Crystal & Space group & System & Functional & Remark & Result & experimental value \\
\hline
Ga$_{3}$AlN$_{4}$(010) slab & Cm, monoclinic & 4.8 Å thick layer & r²SCAN & - & electron affinity (EA) 3.98 eV & - \\
TiSiC2 & R3m & P substituting for C (next to 1 Si and 3 Ti), 1 in 14 & PBEsol & doubtful & total spin moment per cell 0.427 μB; largest single-site spin moment (m$_{max}$) 0.046 μB & - \\
tantalum(V) oxide(010) slab & Cmmm, orthorhombic & 13.0 Å thick layer & HSE06@PBE & - & calculated VBM–CBM gap 2.79 eV & bulk Ta2O5 (Amm2): band gap 4.0 eV (powder, diffuse reflectance) \\
zinc-blende mercuric telluride & - & - & PBEsol & - & a-axis length 6.512 Å; crystal density 7.892 g/cm3; mean nearest-neighbour (NN) spacing 2.820 Å; mean interatomic distance between mercury and its 4 nearest neighbouring atoms 2.820 Å & a = 6.46 Å, density 8.09 g/cm³ (cubic) \\
HfZrW$_{2}$O$_{8}$ & C222, orthorhombic & - & PBEsol & - & density of states N(E) averaged over approximately E$_{F}$ ± 0.4 eV 0.430 states/eV per atom; E$_{mix}$ (ref. HfWO$_{4}$ and ZrWO$_{4}$, both I$\bar{4}$m2) -4.235 meV per atom & - \\
MgGe$_{2}$Br$_{6}$ & P$\bar{3}$m1, trigonal & Sb$_{\mathrm{Ge}}$ defect, sublattice concentration 1/8 & revTPSS & doubtful: it includes the strain energy of another functional's geometry & ΔE$_{sub}$ 1.73 eV & - \\
HfZrSiGeO$_{8}$ & I$\bar{4}$, tetragonal & - & revPBE & doubtful: it includes the strain energy of another functional's geometry & ΔH$_{f}$ -2.64 eV per atom & - \\
hexagonal La2O3 & P-3m1 & (0001) surface, 12.1 Å film & PBE+D3 & - & electron affinity (EA) 1.41 eV & La2O3 (P-3m1): electron affinity 1.9 eV \\